Simulation summary

Ba2Fe2O5 [P4/mmm], spins up-up-down-down by MS-PBEl -> net moment 0.0 μB/atom
MnN₂O₂ [No. 164] by PBEsol -> net moment 0.6 μB/atom
FeTeBr [R3m] by LDA (remark: not the ground state) -> net moment 0.8 μB/atom
Ni2MnFe [P4/mmm] by HSE12 -> net moment 2.1 μB/atom
MnRh₄Au [No. 2] by HSE06 -> net moment 0.7 μB/atom
CsMnFeO₆ [No. 163] by PBEsol (remark: not the ground state) -> net moment 0.4 μB/atom
ZnNiO₂ [No. 160], parallel spin configuration by LDA -> net moment 0.5 μB/atom
TaCo2 [Fd-3m], -1.5% biaxial strain in the (001) plane by HISS -> net moment 0.9 μB/atom
Cr3FeCo4 [I4/mmm] by AM05 (remark: doubtful) -> net moment 0.0 μB/atom
Os₂Fe₄GaSn [No. 38] by LDA -> net moment 1.1 μB/atom
FeCuSi [No. 194] by LDA (remark: not the ground state) -> net moment 0.3 μB/atom
Fe₇Cu [No. 225] by HSE12s -> net moment 2.7 μB/atom
CoPt3Ni4 [Imm2], -1% biaxial strain in the (100) plane by HSE06 (remark: doubtful: the cells may be in different spin or electronic states, so their differences needn't come from the stated change) -> net moment 0.9 μB/atom
Fe₃Sn [No. 223] by optB86b-vdW -> net moment 1.8 μB/atom; vs measured: Fe3Sn (P63/mmc): net moment 1.7 μB/atom (at 2 K, by SQUID magnetometry, on a single crystal)
HfVS₃Te [No. 156] by LDA -> net moment 0.2 μB/atom
cubic perovskite CsMnCl₃ by r2SCAN -> net moment 0.0 μB/atom
Mn3Co4Al [Cmmm], +0.75% biaxial strain in the (001) plane by PBEsol -> net moment 1.5 μB/atom
MnAl₂Ge [No. 63], under biaxial strain of -1.5% in the (010) plane by SCAN+rVV10 -> net moment 0.2 μB/atom
HFeOSe [Pm], -3% biaxial strain in the (010) plane, other dimensions held by r2SCAN -> net moment 0.1 μB/atom
TaNbRuCo₃ [No. 160], +2.4% biaxial strain in (112̄0), no Poisson relaxation by r2SCAN (remark: doubtful) -> net moment 0.9 μB/atom
K₂NiPbO₄ [No. 10], AFM, alternating (100) planes by HISS -> net moment 0.0 μB/atom
HfTiVTe6 [P3m1] by optB88-vdW -> net moment 0.1 μB/atom
Fe₅Co₂Ni [No. 35], +2% [100] uniaxial strain by SOGGA -> net moment 2.0 μB/atom
TiMnO₃-II by optB86b-vdW+U -> net moment 0.0 μB/atom